DFT results

HSE06 gives double perovskite NaLa₂TaO₆ (under biaxial strain of -2.4% in the (010) plane, other dimensions fixed) a theoretical electronic band gap of 5.7 eV. r2SCAN+D3(BJ) gives monoclinic Ta₄C₂Se₂TeS (Cm) a mean atomic volume of 18 Å³/atom. r2SCAN gives tetragonal V₇Cr (I4/mmm) (+1.5% (001) biaxial strain) a lowest ω_opt(Γ) (< 0 if imaginary) of 145.1 cm^-1. HSE06 gives Sn2PbSSeTe (I4mm) a mean atomic volume of 29 Å³/atom. r2SCAN+SOC predicts that β-niobium hemicarbide has a ΔHf of -0.6 eV per atom. When Nb2C (β, hexagonal) is measured, the formation enthalpy is -195.1 kJ/mol (298 K). DD-r2SCANH predicts that hexagonal SrTe (strontium monotelluride) (P6₃/mmc) (external pressure of 6 GPa) has a theoretical lowest direct band-gap energy E_dir of 3.072 eV. In the lab, SrTe (Fm-3m) at ambient pressure shows a smallest direct gap of 3.6 eV (optical spectroscopy). LDA gives tetragonal Hf₂Ir (I4/mmm) a density of electronic states g(E) within roughly 0.2 eV on either side of the Fermi level of 0.636 states/eV per atom and a ⟨vF⟩ of 3.975 10⁵ m/s. LDA gives hexagonal Sc₂Si (P6₃/mmc) a density of electronic states g(E) within roughly 0.2 eV on either side of the Fermi level of 1.342 states/eV per atom. r2SCAN predicts that monoclinic SrGe₅Te₆ (C2/m) (remark: doubtful) has a hole effective mass (harmonic mean over directions) of 0.103 m_0. r2SCAN0 gives orthorhombic Sr₂CdSe₃ (Immm) a theoretical electronic band gap of 3.3 eV. PBEsol predicts that KNaLi2Be4P4 (C2/m) has a ΔHf of -0.5 eV per atom. SCAN predicts that tetragonal MgScNO (P4/mmm) (uniaxial [001] strain of +2.4%) has a mean atomic volume of 11 Å³/atom. PBEsol predicts that tetragonal TaIrPtNi (I4̄m2) has a lowest ω_opt(Γ) (< 0 if imaginary) of 119.6 cm^-1, an ab-plane electron-phonon resistivity at 300 K of 19.46 uOhm cm, a c-axis ρe-ph at 300 K of 11.11 uOhm cm, an electron-phonon coupling constant λ of 0.277 and an electronic MFP λe (T = 300 K) of 8.025 nm. TM gives Al4BN5 (R3m) (remark: doubtful: it includes the strain energy of another functional's geometry) a ΔHf of -1.2 eV per atom. HSE06 predicts that triclinic HgSc₂SeTe₃ (P1) has a mass per unit volume of 5.011 g/cm3, a mean nearest-neighbor separation of 2.696 Å, a length of lattice vector a of 6.231 Å, a unit-cell edge length b of 6.350 Å, a unit-cell edge length c of 7.697 Å and an average Sc-site bond length (4 nearest neighbors) of 2.741 Å. r2SCAN predicts that monoclinic LaLuTa₂O₈ (C2) has a hole effective mass (harmonic mean over directions) of 1.918 m_0. MACE-MPA-0 (machine-learned potential) gives TaTi2SiC4 (P3m1) (-1.6% uniaxial strain along [0001]) an E_strain of 1.917 meV atom⁻¹ and a σ (uniaxial, tension positive) of -2.907 GPa. r2SCAN+D3(BJ) predicts that tetragonal LuBi₃O₄Br₄ (I4mm) has a mass per unit volume of 7.963 g/cm3, a mean nearest-neighbor separation of 2.552 Å, a length of lattice vector a of 5.482 Å, a unit-cell edge length c of 16.45 Å, a mean separation ⟨d⟩ between lutetium and its 4 closest neighbors of 2.218 Å and a mean separation ⟨d⟩ between bismuth and its 4 closest neighbors of 2.308 Å. r2SCAN+D3(BJ) predicts that 3R-niobium(IV) selenide (R3m) has a density of electronic states g(E) within roughly 0.4 eV on either side of the Fermi level of 0.716 states/eV per atom. PBEsol gives orthorhombic HfPdNiCu (Pmmm) a density of electronic states g(E) within roughly 0.2 eV on either side of the Fermi level of 0.765 states/eV per atom, a ⟨vF⟩ of 2.934 10⁵ m/s, a GH of 50.64 GPa, a polycrystalline Young's modulus (Hill) of 138.9 GPa, a νH of 0.372 and a longitudinal acoustic velocity (polycrystalline average) of 4.542 km s⁻¹. PBEsol gives monoclinic Na₂ScAsS₄ (P2/m) a theoretical electronic band gap of 1.5 eV. r2SCAN predicts that rhombohedral Fe₅Co₃ (R32) has a ΔHf of 0.0 eV per atom. mBEEF predicts that rhombohedral Sr₂AsBr (R3̄m) (+1.2% (0001) biaxial strain) has an E_strain of 1.696 meV atom⁻¹ and an average in-plane stress (tensile positive) of 0.793 GPa. HSE06 gives rhombohedral Ag₃AuTeSe (R3) (+0.8% (0001) biaxial strain) a length of lattice vector a of 7.676 Å, a unit-cell edge length c of 8.714 Å, a mass per unit volume of 8.147 g/cm3, a mean nearest-neighbor separation of 2.635 Å, a min. Ag–1NN distance of 2.754 Å and a maximum distance from Ag to its first-shell neighbors of 3.118 Å. PBEsol predicts that ScAu5 (F-43m) (remark: without LO-TO splitting) has a highest phonon wavenumber at q = 0 (without LO–TO splitting) of 254 cm^-1. rev-vdW-DF2 gives rhombohedral ScSI (R3̄m) a mean atomic volume of 27 Å³/atom. HSE06 gives orthorhombic TaSi (Pnma) a mean atomic volume of 15 Å³/atom. r2SCAN+D3(BJ) gives ScAs3Te6 (R3m) a ΔHf of -0.3 eV per atom. TPSS gives tetragonal BaCu₂AlS₄ (I4̄2m) (remark: doubtful: it includes the strain energy of another functional's geometry) a ΔHf of -1.0 eV per atom. rMS-RPBEl predicts that tetragonal ZrNbN₂ (P4/mmm) has a density of electronic states g(E) within roughly 0.2 eV on either side of the Fermi level of 0.443 states/eV per atom and a ⟨vF⟩ of 8.414 10⁵ m/s. PBEsol+DMFT gives rhombohedral YMn₂In (R3m) a largest long-lived d-shell local moment in the paramagnetic state of 1.512 Bohr magnetons, a maximum instantaneous local moment of a d shell of 2.525 Bohr magnetons and a quasiparticle mass enhancement factor m*/mb of 2.669. HSE06 predicts that tetragonal ZrMoN (P4/nmm) has a density of electronic states g(E) within roughly 0.2 eV on either side of the Fermi level of 0.325 states/eV per atom.